Computed values

formula  space group  measured  functional  modulus of rigidity (G) [GPa]  Young's modulus [GPa]
Fe8Co2Si  C2/m  -  r2SCAN  94  243
Ga6SnTe10  C2  Ga6SnTe10 (P3121): Young's modulus 36.7 GPa (polycrystal, 97% dense, 298 K, ultrasonic)  r2SCAN+rVV10  16  39
CsCl-type TiCo  -  shear modulus 54 GPa, Young's modulus 143 GPa  r2SCAN  90  226
Co$_{8}$Ge  I4/mmm, No. 139  -  r2SCAN  85  223
Ca$_{3}$Nb$_{2}$O$_{8}$  I4$_{1}$/a, No. 88  -  r2SCAN  58  151
CuCrO4  P-1  -  r2SCAN+U  27  61
lanthanum oxytelluride  I4/mmm, No. 139  -  r2SCAN  36  92
CuGe12Si16P3  P1  -  r2SCAN  62  149
CdCN2  R-3m  -  r2SCAN  24  65
NiAsSe  P2$_{1}$3, No. 198  -  r2SCAN+rVV10  65  164
Fe21O23  P1  -  r2SCAN+U  65  173
Zr$_{3}$Te  I-4, No. 82  -  r2SCAN  43  113
calcium diantimonide  C2/m, No. 12  -  r2SCAN+rVV10  15  40
tin niobate  C2/c, No. 15  -  r2SCAN+rVV10  61  156
SrMnBiF  P4/nmm, No. 129  -  r2SCAN  26  66
AgSbTe  C2/m  -  r2SCAN+rVV10  16  41
Zr$_{2}$PdSb$_{3}$  P-4m2, No. 115  -  r2SCAN+rVV10  40  107
Sc$_{3}$Sn  P6$_{3}$/mmc, No. 194  -  r2SCAN  42  105
silicon monoselenide  Pnma, No. 62  -  r2SCAN+D4  18  43
SrCa2WN4  Pbca  -  r2SCAN  40  103
Sr3MoO6  R-3  -  r2SCAN  38  100
Ce$_{3}$VO$_{6}$  R-3, No. 148  -  r2SCAN  42  112
Ba$_{3}$InN  C2/m, No. 12  -  r2SCAN  7  19
NiCoS$_{4}$  P2$_{1}$/c, No. 14  -  r2SCAN  70  171
Ta$_{2}$PdAl$_{3}$  P6$_{3}$/mmc, No. 194  -  r2SCAN  116  287
Zr$_{2}$NiGa$_{3}$  Cm, No. 8  -  r2SCAN  76  191
Hg$_{3}$CdSe$_{4}$  Pmn2$_{1}$, No. 31  -  r2SCAN+rVV10  12  35
magnesium orthotitanate  C2/m, No. 12  -  r2SCAN  58  153
Ba$_{2}$ZnSi$_{2}$O$_{7}$  C2/c, No. 15  -  r2SCAN  36  95
Na$_{4}$FeO$_{3}$  Cc, No. 9  -  r2SCAN+U  23  60
Sc$_{4}$NiIr$_{2}$  I4/mmm, No. 139  -  r2SCAN  52  134
Cs$_{2}$NiO$_{2}$  I4/mmm, No. 139  -  r2SCAN+U  10  27